DFT results

β-GaS (space group P63/mmc); PBE0; electronic permittivity: 4.89 [observed: electronic permittivity = 5.3 (hexagonal, along c)]
Cu2ZnGeSe4 (space group I-4); HSE06+D3; volume: 21 Å³/atom [observed: Cu2ZnGeSe4 (I-42m): volume = 21.73 Å³/atom (diffraction)]
F3Ga (space group R-3c); r2SCAN; volume: 12 Å³/atom [observed: volume = 11.77 Å³/atom (293 K, diffraction)]
Al2O12W3 (space group Pbcn); LDA; highest phonon at Γ with LO-TO splitting: 1062 cm⁻¹
double perovskite Ba2CoO6W; r2SCAN+D3; lattice constant a: 8.078 Å [observed: a = 8.108 Å (diffraction)]
Ca4PrO(BO3)3 (space group Cm); r2SCANh; formation energy: -3.2 eV/atom
A15 GeV3 (space group Pm-3n); r2SCAN; volume: 13 Å³/atom [observed: volume = 13.55 Å³/atom (diffraction)]
zincblende SeZn, on the r2SCAN structure; G0W0 and the Wannier-Mott model, for the lowest exciton, which may be dark or indirect (remark: with the binding by the Wannier–Mott model); computed optical gap: 2.73 eV [observed: band gap = 2.67 eV (zincblende)]
zinc-blende InSb (space group F-43m); BLYP; isotropic shear modulus: 18.1 GPa; isotropic Young's modulus: 45.0 GPa; isotropic Poisson's ratio: 0.244; elastic constant C11: 45.7 GPa; elastic constant C12: 21.0 GPa; elastic constant C13: 21.0 GPa [observed: shear modulus = 23 GPa (isotropic average), Young's modulus = 61.9 GPa (zincblende, isotropic polycrystal average), Poisson's ratio = 0.298 (isotropic average of measured elastic constants), C11 = 67 GPa (single crystal, 298 K), C12 = 36.7 GPa (zincblende, 298 K)]
Cl5Ta (space group C2/m); PBE0; computed band gap: 4.9 eV
half-Heusler NiSnTi (space group F-43m); HSE06, corrected for spin-orbit coupling; computed band gap: 0.6 eV
scheelite-type BaWO4 (space group I41/a); revPBE (remark: the highest polar mode's); TO phonon at Γ: 776 cm⁻¹
Ca3Al2Si3O12 (space group Ia-3d); RPBE; longitudinal speed of sound: 8.79 km/s; transverse speed of sound: 5.18 km/s; Debye temperature: 768 K [observed: longitudinal speed of sound = 9.31 km/s (grossular (garnet)), transverse speed of sound = 5.43 km/s (grossular, 298 K, Voigt-Reuss-Hill average), Debye temperature = 824 K (grossular garnet, 300 K)]
Au2Nb (space group P6/mmm); HSE06; volume: 17 Å³/atom [observed: volume = 16.69 Å³/atom (diffraction)]
smithsonite (CO3Zn) (space group R-3c); PBE, Reuss's bound, as under hydrostatic pressure; bulk modulus: 109 GPa [observed: bulk modulus = 124 GPa]
monoclinic GaTe; MACE-MPA-0 (a learned potential that was trained on PBE), at its own relaxed structure and not DFT's; volume: 33 Å³/atom [observed: volume = 29.94 Å³/atom (diffraction)]